We ran HSE06 on (NO)(PF6) (nitrosyl hexafluorophosphate) in P-1 and found that its calculated VBM–CBM gap is 4.83 eV.
We ran r2SCAN on Tc4Os4CN in P3m1 and found that its calculated VBM–CBM gap is 0.00 eV.
We ran r2SCAN on Y4AuAl12 in Im-3m and found that its calculated VBM–CBM gap is 0.00 eV.
When AgGa2Ge2As5 in C2 is calculated with r2SCAN, the calculated VBM–CBM gap is 0.00 eV.
We ran PBEsol on Li5V4N8 in P1 and found that its calculated VBM–CBM gap is 0.00 eV.
We ran HSE06 on Sr3NiO4 in I4/mmm and found that its calculated VBM–CBM gap is 4.08 eV.
When Cr2B3 in Cmcm is calculated with r2SCAN, the calculated VBM–CBM gap is 0.00 eV.
When Lu2Sc2C3 in I213 is calculated with HSE06, the calculated VBM–CBM gap is 1.15 eV.
When CsAcS2 in R-3m is calculated with HSE06, the calculated VBM–CBM gap is 3.57 eV.
We ran r2SCAN on Pd5Au2O8 in Cc (no spin) and found that its calculated VBM–CBM gap is 0.00 eV.
When Ba4Pb2Ti4SnNb4O24 in P-42m is calculated with r2SCAN, the calculated VBM–CBM gap is 0.00 eV.
When Si2(CN2)N2 in Aea2 is calculated with r²SCAN+rVV10, the calculated VBM–CBM gap is 4.92 eV.
We ran r²SCANh on CdTa2O6 (cadmium metatantalate) in Pmn21 and found that its calculated VBM–CBM gap is 4.14 eV.
We ran DD-RSH-CAM with spin-orbit coupling on K4Tl8La4SeS11 in Pm and found that its calculated VBM–CBM gap is 2.50 eV.
When Sm9Ga4 in I4/m is calculated with r2SCAN (remark: 4f levels left out), the calculated VBM–CBM gap is 0.00 eV.
When CsAu in Fm-3m is calculated with HSE06, the calculated VBM–CBM gap is 2.36 eV. In experiments on CsAu (Pm-3m), the optical gap is 2.6 eV (optical absorption).
When SrCa5O6 in C2/m is calculated with PBE0, the calculated VBM–CBM gap is 5.93 eV.
We ran r²SCAN+rVV10 on KAgIn2Se4 in R-3m and found that its calculated VBM–CBM gap is 0.53 eV.
When Mg18O17(O2) in P-3m1 is calculated with HSE06, the calculated VBM–CBM gap is 5.46 eV.
When Ba3PbS4 in Pm-3m is calculated with DD-RSH-CAM with spin-orbit coupling, the calculated VBM–CBM gap is 1.40 eV.
We ran r²SCAN+U+rVV10 on CuTeBrCl4 in C2 and found that its calculated VBM–CBM gap is 0.55 eV.
When PdAg3H in P4/mmm is calculated with r2SCAN, the calculated VBM–CBM gap is 0.00 eV.
When Ca7Si2Bi2 in R-3m is calculated with r2SCAN, the calculated VBM–CBM gap is 0.91 eV.
We ran r2SCAN on Mg3N2 (trimagnesium dinitride) in R3m and found that its calculated VBM–CBM gap is 1.76 eV. As measured, Mg3N2 (anti-bixbyite, Ia-3) has a band gap of 2.8 eV.